At the r2SCAN level, orthorhombic bismuth trisulfide (Bi₂S₃) (Pccn, orthorhombic) shows a mean atomic volume of 29.2 Å³/atom. When Bi2S3 (Pnma) is measured, the volume is 25.35 Å³/atom (diffraction).

According to OFR2, Ba2PtIrSb2 (P-6m2) has a mean atomic volume of 28.7 Å³/atom.

At the MACE-MPA-0 (machine-learned potential) level, CaZrPI (R3m) shows a minimum optical phonon frequency ω_min at the Γ point (imaginary modes negative) of 73.07 1/cm.

According to mBEEF, trigonal CuSnF₆ (P3̄1c, trigonal) (remark: doubtful: it includes the strain energy of another functional's geometry) has an E_form of -2.31 eV/atom.

At the r2SCAN level, rhombohedral Nb₄W₂CoNi (R3̄m, rhombohedral) (remark: doubtful) shows a DOS near EF (about ±0.2 eV) of 0.842 states/eV per atom.

According to r2SCAN, trigonal Ti₃Nb₃CN₅ (P3m1, trigonal) has a ρ of 6.812 g/cc, an average nearest-neighbor distance ⟨dNN⟩ of 2.156 Å, a unit-cell parameter a of 3.054 Å, a c-axis lattice parameter of 15.22 Å and an average of the 6 shortest interatomic distances from the Nb site of 2.204 Å.

According to HSE06+D3, InGaSSe (R3m) (+0.8% biaxial strain in the (0001) plane) has a mean atomic volume of 26.1 Å³/atom.

According to DSH, Fr3CuAg2P2 (C2/m) has a theoretical Eg (direct) of 2.299 eV.